At the SevenNet-0+D3(BJ) (machine-learned potential) level, yttrium orthoaluminate (#156) shows an elastic stiffness constant C11 of 193.6 GPa, an elastic stiffness constant C12 of 151.7 GPa, an elastic stiffness constant C13 of 50.22 GPa, an elastic stiffness constant C33 of 66.21 GPa and an elastic stiffness constant C44 of 54.59 GPa. According to DFT (PBE), B2FePt3 (#42) has a volume of 11.8 Å3/atom. According to DFT-LDA, InIr4Zr (#216) has a density of states within about 0.2 eV of the Fermi energy of 0.776 states/eV per atom. According to SCAN, Au2CoFe3 (#156) has a density of states within about 0.2 eV of the Fermi energy of 0.893 states/eV per atom, a spin polarization near EF of -68.97 % and a largest on-site spin moment of 2.991 μB. As measured, Fe (Im-3m) has a saturation moment per atom of 2.2 μB (bcc). At the DFT (PBEsol) level, Fe (Im-3m) shows a total magnetic moment per atom of 2.18 μB per atom. According to DFT (PBEsol), GaAlB2N4 (Cm) (remark: without LO-TO splitting) has a maximum zone-center phonon frequency (no LO-TO splitting) of 1016 1/cm. According to PET-OMAD-S (machine-learned potential), MgGeN2 (R3m) has a Hill shear modulus of 66.73 GPa, a VRH Young's modulus of 172.2 GPa, an elastic stiffness constant C11 of 249.4 GPa, an elastic stiffness constant C12 of 97.94 GPa, an elastic stiffness constant C13 of 61.03 GPa and an elastic stiffness constant C33 of 293.2 GPa. According to PBE+D3(BJ), tungsten disulfide (#194) (+1% biaxial (0001) strain at constant perpendicular cell length) has a low-frequency dielectric constant of 11.7. In the lab, BAs (F-43m) shows a refractive index of 3.04 (at 908 nm, Fabry-Perot interference). According to DFT (PBE), wurtzite boron arsenide has a lowest Γ-point phonon frequency excluding acoustic modes (imaginary reported as negative) of 132.7 1/cm, a mean electronic dielectric constant ε∞ of 9.684, a directionally averaged long-wavelength refractive index of 3.112 and a Δn (ne − no) of 0.102. According to r2SCAN meta-GGA, GST (#8) (under uniaxial strain of +3% in the [001] direction) has an elastic strain energy of 4.272 meV/atom and a uniaxial normal stress (compression negative) of 1.331 GPa. According to SevenNet-l3i5 (machine-learned potential), BiO6Sr2Ta (#123) (at 3 GPa) has a volume of 15.3 Å3/atom. At the PBE+D3 level, a nanosheet of indium monosulfide shows an ionisation energy of 6.28 eV. At the DFT (PBEsol) level, Ag2O2Pd (#71) (applied [010]–[001] shear of +2.25%) shows a calculated band gap Eg of 0.00 eV. At the DFT (PBEsol) level, HfO6SnSr2 (#123) (at 6 GPa) shows a calculated band gap Eg of 3.98 eV. According to DFT (PBE), HfZrO4 (P-4m2) (+2.4% biaxial strain in the (001) plane) has a calculated direct gap Eg,dir of 3.921 eV. According to MS2, WMoSSe3 (P3m1) (remark: doubtful: it includes the strain energy of another functional's geometry) has a formation enthalpy of -0.67 eV per atom.